W (tungsten) [No. 229]; GGA-PBE; mean magnitude of the group velocity on the Fermi surface: 7.859 10⁵ m/s; isotropic shear modulus μ (Hill approximation): 145.0 GPa; Young's modulus (Voigt–Reuss–Hill average): 375.3 GPa; elastic stiffness coefficient c11: 506.0 GPa; elastic stiffness coefficient c12: 202.3 GPa; elastic stiffness coefficient c44: 140.7 GPa; vs observed: shear modulus = 150 GPa, Young's modulus = 406 GPa (wire), C11 = 501 GPa (bcc, single crystal, 298 K), C12 = 204.4 GPa (bcc, 298 K), C44 = 151.4 GPa (single crystal)
HfMoN2 [P-3m1]; GGA-PBEsol; mean magnitude of the group velocity on the Fermi surface: 3.837 10⁵ m/s
CdSnTe2 [No. 99]; rev-vdW-DF2 (remark: doubtful); mean magnitude of the group velocity on the Fermi surface: 4.518 10⁵ m/s
WMoN2 [P3m1]; GGA-PBE (remark: doubtful); mean magnitude of the group velocity on the Fermi surface: 3.112 10⁵ m/s
Co2FeAl [Fm-3m]; DFT-LDA; mean magnitude of the group velocity on the Fermi surface: 5.918 10⁵ m/s; max. atomic spin moment ms: 2.829 Bohr magnetons; vs observed: CoFe0.5Al0.5 (Pm-3m): ordered moment = 2.68 μB (film, 10 nm, for Fe, 300 K, XMCD sum rules)
YSn3 [Fm-3m], on the lattice of YCd3; rev-vdW-DF2 (remark: doubtful); mean magnitude of the group velocity on the Fermi surface: 6.176 10⁵ m/s
CuPbO2 [No. 99], at 3 gigapascals; GGA-PBE; mean magnitude of the group velocity on the Fermi surface: 4.614 10⁵ m/s
L11 NiCu [R-3m], -1.2% biaxial strain in the (0001) plane; GGA-PBEsol; mean magnitude of the group velocity on the Fermi surface: 3.630 10⁵ m/s; elastic strain energy: 4.585 meV atom⁻¹; average of the two in-plane principal stresses (tension taken as positive): -5.277 GPa
NaCl-type silver fluoride, -1% (110) biaxial strain; DFT-LDA; mean magnitude of the group velocity on the Fermi surface: 2.257 10⁵ m/s; elastic strain energy: -0.211 meV atom⁻¹; average of the two in-plane principal stresses (tension taken as positive): 0.191 GPa
Mn2OTe [No. 156]; GGA-PBE; mean magnitude of the group velocity on the Fermi surface: 2.953 10⁵ m/s; degree of spin polarisation around EF: -39.06 %; max. atomic spin moment ms: 3.788 Bohr magnetons
RuAgCu [No. 156]; r2SCAN meta-GGA (remark: doubtful); mean magnitude of the group velocity on the Fermi surface: 3.969 10⁵ m/s
PbGeCTe [R3m]; rev-vdW-DF2 (remark: doubtful); mean magnitude of the group velocity on the Fermi surface: 12.19 10⁵ m/s
delta-niobium nitride; r2SCAN meta-GGA; mean magnitude of the group velocity on the Fermi surface: 8.991 10⁵ m/s; isotropic shear modulus μ (Hill approximation): 126.0 GPa; Young's modulus (Voigt–Reuss–Hill average): 334.8 GPa; elastic stiffness coefficient c11: 677.6 GPa; elastic stiffness coefficient c12: 149.6 GPa; elastic stiffness coefficient c44: 72.93 GPa; vs observed: shear modulus = 165 GPa (Voigt average of elastic constants measured by neutron scattering), Young's modulus = 400 GPa (sound velocity), C11 = 608 GPa (295 K, neutron scattering), C12 = 134 GPa (295 K, neutron scattering), C44 = 117 GPa (295 K, neutron scattering)
Se [C2/m]; PBE+D3; mean magnitude of the group velocity on the Fermi surface: 6.613 10⁵ m/s
LiIn2 [No. 164]; r2SCAN meta-GGA; mean magnitude of the group velocity on the Fermi surface: 10.14 10⁵ m/s
NaIn3 [Pm-3m], on the lattice of NaPb3; WC+SOC (remark: doubtful); mean magnitude of the group velocity on the Fermi surface: 9.756 10⁵ m/s
CdPbBi2 [No. 115]; LAK; mean magnitude of the group velocity on the Fermi surface: 6.250 10⁵ m/s
CsCl-type LiAg; GGA-PBE (remark: doubtful); mean magnitude of the group velocity on the Fermi surface: 9.940 10⁵ m/s
L12 YIn3; DFT-LDA (remark: doubtful); mean magnitude of the group velocity on the Fermi surface: 6.406 10⁵ m/s
Heusler Co2FeSi; GGA-PBEsol; mean magnitude of the group velocity on the Fermi surface: 2.794 10⁵ m/s; max. atomic spin moment ms: 2.753 Bohr magnetons; vs observed: ordered moment = 2.6 μB (L2_1 full Heusler, for Fe, 300 K, XMCD at L2)
AuInTe2 [P3m1]; AM05 (remark: doubtful); mean magnitude of the group velocity on the Fermi surface: 3.257 10⁵ m/s
KI3 (potassium triiodide) [No. 139]; vdW-DF; mean magnitude of the group velocity on the Fermi surface: 3.600 10⁵ m/s
ordered TiSe0.5S0.5 [No. 44], +0.75% (100) biaxial strain; GGA-PBEsol; mean magnitude of the group velocity on the Fermi surface: 2.190 10⁵ m/s
Mn2CoNi [No. 47]; GGA-PBEsol (remark: not the ground state; doubtful); mean magnitude of the group velocity on the Fermi surface: 2.349 10⁵ m/s
Y2RhZn [No. 123], biaxially strained by +3% in the (001) plane, cell otherwise fixed; r2SCAN meta-GGA (remark: doubtful); mean magnitude of the group velocity on the Fermi surface: 4.824 10⁵ m/s
PdFe [No. 166], using the NiFe cell parameters; GGA-PBEsol; mean magnitude of the group velocity on the Fermi surface: 4.301 10⁵ m/s; max. atomic spin moment ms: 2.640 Bohr magnetons; vs observed: unstrained PdFe (CuAuI type, P4/mmm): ordered moment = 2.85 μB (for Fe)
PbSiGe2 [No. 156], +1.5% (0001) biaxial strain; r2SCAN meta-GGA (remark: doubtful); mean magnitude of the group velocity on the Fermi surface: 3.606 10⁵ m/s
TiCoAgAl [No. 99]; GGA-PBE (remark: doubtful); mean magnitude of the group velocity on the Fermi surface: 2.389 10⁵ m/s
NbP (niobium phosphide) [No. 194], starting prototype: NiAs; WC (remark: doubtful); mean magnitude of the group velocity on the Fermi surface: 3.119 10⁵ m/s
WC-type zirconium monotelluride; revPBE; mean magnitude of the group velocity on the Fermi surface: 2.747 10⁵ m/s
Co3Fe [No. 221]; GGA-PBEsol (remark: doubtful); mean magnitude of the group velocity on the Fermi surface: 2.925 10⁵ m/s
SrSi2 (strontium disilicide) [No. 191]; PBE+D3(BJ); mean magnitude of the group velocity on the Fermi surface: 6.255 10⁵ m/s